Simulation summary

Calculations on the (100) surface of KH2NiPO5 [Pmn21] (11.0 Å film) with hybrid DFT (HSE06) yield a maximum local spin moment of 1.763 μ_B.
With hybrid DFT (HSE06), we obtain for CrInO3 [Pnma] (remark: not the ground state) a maximum local spin moment of 2.600 μ_B. In the lab, it shows an ordered moment of 2.5 μB (for Cr, at 1.5 K, by neutron diffraction, on a polycrystal).
Calculations on NpSeO5 [P2_1/m] with rVV10 yield a maximum local spin moment of 0.800 μ_B.
Calculations on the (11-20) face of SnMn2F6 [P-31m] (slab thickness = 8.3 Å) with HSE03 yield a maximum local spin moment of 4.426 μ_B.
Calculations on Mn substituting for Cu in CoAg2Cu [Pmm2] (12.5% Mn) with r2SCAN+rVV10 yield a maximum local spin moment of 4.138 μ_B.
Calculations on the (11-20) surface of NaCrSe2 [R3m] (3.7 Å film) with DFT (LDA) yield a maximum local spin moment of 3.331 μ_B.
Calculations on the (001) face of CuMn2As2O8 [P-1] (slab thickness = 18.5 Å) with DFT (PBEsol) yield a maximum local spin moment of 3.932 μ_B.
Calculations on a sheet of CoC4N2H4Cl2 with LDA+U yield a maximum local spin moment of 2.603 μ_B.